First-principles data

compound  symmetry  system  functional  cell volume per atom [Å³/atom]  measured
CdSnSe2  P-6m2  -  MACE-MPA-0 (machine-learned potential)  31.4  -
Sn3Si5  P-43m, no. 215  -  GFN1-xTB (tight binding)  25.6  -
In4GaAlSb6  Cm  +1% uniaxial strain along [100]  GGA-PBEsol  32.8  -
GeSiCSn  Cm, no. 8  biaxially strained by +1.5% in the (001) plane  DFT-LDA  17.9  -
rocksalt TiC  Fm-3m, no. 225  -  RPBE  10.3  volume 10.13 Å³/atom (diffraction)
rhombohedral AlBiO3  R3c, no. 161  biaxially strained by -2% in the (0001) plane  GGA-PBEsol  10.6  -
B1 CaS  -  biaxially strained by +1.5% in the (001) plane  PBE+D3  23.5  unstrained CaS (Fm-3m): volume 23.03 Å³/atom (diffraction)
KSbSTe  Pmm2, no. 25  -  rVV10  31.7  -